Calculated properties

At the DFT-HSE06 level, rock-salt LiBr [Fm-3m] (at 5 GPa) shows a computed lowest direct bandgap of 7.009 eV. Experimentally, LiBr (NaCl structure, Fm-3m) at ambient pressure has a band gap of 7.6 eV. According to HSE06@PBE, rutile SnO2 [P42/mnm] (+0.75% biaxial strain in the (001) plane) has a computed lowest direct bandgap of 2.674 eV. In experiments on unstrained SnO2 (rutile, P42/mnm), the band gap is 3.8 eV (powder, UV-vis-NIR diffuse reflectance). According to DFT-HSE06, HfPdPb [F-43m] (on the lattice of HfPdSn) has a computed lowest direct bandgap of 1.732 eV. At the DFT-PBEsol level, KScO2 [R-3m] shows a computed lowest direct bandgap of 4.073 eV. According to HSE06@PBE, chalcopyrite NaPN2 [I-42d] (+4.5% biaxial strain in the (001) plane, other dimensions held) has a computed lowest direct bandgap of 5.702 eV. According to GW (G0W0@PBE), wurtzite GaN [P63mc] (at 9 GPa) has a computed lowest direct bandgap of 3.430 eV. Experimentally, GaN (wurtzite, P63mc) at ambient pressure has a band gap of 3.4 eV (optical). According to GW (G0W0@PBE), antifluorite Na2S [Fm-3m] has a computed lowest direct bandgap of 4.282 eV. At the LDA (VWN) level, 3C-SiC shows a computed lowest direct bandgap of 4.511 eV. Experiment gives SiC (F-43m) a smallest direct gap of 5.8 eV (3C, X5v-X1c critical point transition, assigned with band calculation, reflectivity). At the DFT-PBEsol level, ruarsite (RuAsS) [P21/c] shows a computed lowest direct bandgap of 1.308 eV. According to DFT-PBE, BaCu2Se2 [I4/mmm] (-1.5% biaxial strain in the (001) plane, other dimensions held) has a computed lowest direct bandgap of 0.435 eV. In experiments on unstrained BaCu2Se2 (Pnma), the band gap is 1.63 eV (diffuse reflectance). At the DFT (LDA) level, ordered Sc0.5Al0.5N [P4/mmm] shows a computed lowest direct bandgap of 0.516 eV. At the optB88-vdW level, AlBN2 [R3m] (+1.6% biaxial strain in the (0001) plane) shows a computed lowest direct bandgap of 4.251 eV. At the DFT-HSE06 level, LiInSi [F-43m] shows a computed lowest direct bandgap of 1.346 eV. According to HSE06@PBE, elpasolite Cs2NaYF6 [Fm-3m] has a computed lowest direct bandgap of 9.378 eV. According to HSE06@PBE, KBrO3 [R3m] has a computed lowest direct bandgap of 4.862 eV. According to DFT (LDA), alpha-AlF3 [R-3c] has a computed lowest direct bandgap of 7.612 eV. Measurements on AlF3 (R-3c) find a band gap of 11.0 eV (approximate value). At the DFT (LDA) level, half-Heusler ZrCoSb shows a computed lowest direct bandgap of 1.767 eV. At the HSE06@PBE level, ordered ZnS0.5Te0.5 [R3m] (+2.25% biaxial strain in the (0001) plane) shows a computed lowest direct bandgap of 1.150 eV. According to SCAN, Sc2GaN3 [P-3m1] has a computed lowest direct bandgap of 2.493 eV. According to GW (G0W0@PBE), AlBAs2 [P-4m2] has a computed lowest direct bandgap of 1.326 eV. At the DFT-PBEsol level, Al3AsSb2 [I-4m2] shows a computed lowest direct bandgap of 0.892 eV. At the GW (G0W0@PBE) level, Ca2ZnN2 [I4/mmm] (at 8 GPa) shows a computed lowest direct bandgap of 2.041 eV. When Ca2ZnN2 (crystalline Ca2ZnN2, I4/mmm) at ambient pressure is measured, the smallest direct gap is 1.9 eV (powder). At the LAK level, CuAu-ordered In0.5Ga0.5P (+1.5% biaxial strain in the (001) plane) shows a computed lowest direct bandgap of 1.558 eV. In experiments on unstrained In0.5Ga0.5P (alloy, F-43m), the band gap is 1.9 eV (298 K, direct, random alloy (disordered Ga/In)). At the GW (G0W0@LDA) level, B1 RbCl (at 2 GPa) shows a computed lowest direct bandgap of 8.098 eV. When RbCl (NaCl type, Fm-3m) at ambient pressure is measured, the band gap is 8.2 eV.